Computed values

| Formula | Symmetry | Case | observed | Theory | Remark | Result |
|---|---|---|---|---|---|---|
| Ag₂Cu₃NiSn₂ | Pm | +1.5% (100) biaxial strain | - | PET-OMat-S (machine-learned potential) | - | energy relative to the unstrained cell 1.832 meV/atom; mean in-plane stress, positive in tension 1.224 GPa |
| Ga₂Al₂P₃As | Amm2 | +1.2% axial strain in the [010] direction | - | GGA-PBE | - | lowest optical phonon at the zone centre (negative if imaginary) 78.99 cm⁻¹; mean electronic relative permittivity 9.927; long-wavelength refractive index (mean over directions) 3.151 |
| Sn3SiO8 | P2/m | - | - | SevenNet-l3i5 (machine-learned potential) | - | volume 11.4 Å³ per atom |
| ordered W₀.₅Mo₀.₅S₂ | - | two-dimensional crystal, +1% in-plane uniaxial strain perpendicular to the shortest lattice vector | - | PET-OMat-S (machine-learned potential) | without LO-TO splitting | top optical phonon 446 cm⁻¹ |
| Na2ZrWCl6 | P-3m1 | - | - | HSE06@PBE | - | theoretical smallest direct gap 0.979 eV |
| ordered Ge₀.₅Sn₂.₅C | R3m | - | - | GGA-PBEsol | - | energy of formation 0.51 eV per atom |
| ScAlO3 | R32 | - | - | GGA-PBE | doubtful | hole mass (harmonic mean over directions) 1.781 m_e |
| bismuth tellurium chloride | - | two-dimensional crystal, uniaxial Δa/a_0 = +1.6%, with a the shortest lattice vector | - | GGA-PBEsol | - | theoretical smallest direct gap 1.719 eV |
| tetragonal PbTiO3 | P4mm | +0.75% uniaxial strain along [110] | unstrained PbTiO3 (P4mm): volume 12.62 Å³/atom (298 K, diffraction) | revPBE | - | volume 14.8 Å³ per atom |
| A15 V3Au | Pm-3n | - | - | DFT-LDA | - | density of states within about 0.2 eV of the Fermi level 1.767 states/eV per atom |
| scandium sesquioxide | R3̄c | at p = 4 GPa | Sc2O3 (bixbyite, Ia-3) at ambient pressure: band gap 6.3 eV | AM05 | - | theoretical band gap 4.22 eV |
| Au7Cu | C2/m | - | - | GGA-PBEsol | - | theoretical band gap 0.00 eV |
| Ge5Si7 | P3m1 | - | - | GGA-PBE | - | bulk modulus 77 GPa |
| Y₃Sc₂InN₆ | Cm | sheared by +3% between the [100] and [010] axes | - | GGA-PBEsol | - | theoretical smallest direct gap 0.925 eV |
| NaNbSe₃ | R3c | - | - | GGA-PBE | - | theoretical band gap 0.66 eV |
| SrTiO3 | P4mm | -0.8% biaxial strain in the (001) plane | - | HSE | doubtful: it includes the strain energy of another functional's geometry | energy relative to the unstrained cell 2.136 meV/atom |